Simulation summary

RuV₂O₆ in P2₁; r2SCAN+U; atomic volume 10 A^3/atom
GeTeS₄ in P6₃/mmc; r2SCAN+rVV10; atomic volume 22 A^3/atom
In₂SnO₄ in P2₁2₁2₁; r2SCAN+rVV10; atomic volume 14 A^3/atom
Sc₂N in R3̄m; r²SCAN; atomic volume 16 A^3/atom
BePtSe₃ in C2/m; r2SCAN+rVV10; atomic volume 21 A^3/atom
CdAlGeAs₃ in P2₁; r2SCAN+rVV10; atomic volume 24 A^3/atom
silver gallium sulfide (AgGaS₂) in R3̄m; r²SCAN; atomic volume 18 A^3/atom; vs lab value: AgGaS2 (I-42d): volume 21.15 Å³/atom (diffraction)
Y₂SbO₅ in P1̄; r2SCAN+rVV10; atomic volume 14 A^3/atom